Experiment gives unstrained NiCuSb2 (P-3m1) a volume of 18.26 Å³/atom (diffraction). At the HSEsol level, NiCuSb2 [P-3m1, No. 164] (-2% biaxial strain in the (11-20) plane) shows an average volume per atom of 17.3 Å3/atom.
According to GFN1-xTB (tight binding), GeC7 [P-43m, No. 215] has an average volume per atom of 7.1 Å3/atom.
According to r²SCAN, Li5CuO4 [C2/m] (remark: doubtful) has an orientationally averaged effective hole mass (harmonic average) of 3.268 m_e.
At the r2SCAN+rVV10 level, cobalt metasilicate (CoSiO3) [Pmma, No. 51] shows an orientationally averaged effective hole mass (harmonic average) of 2.752 m_e and a maximum local spin moment of 2.601 μ_B.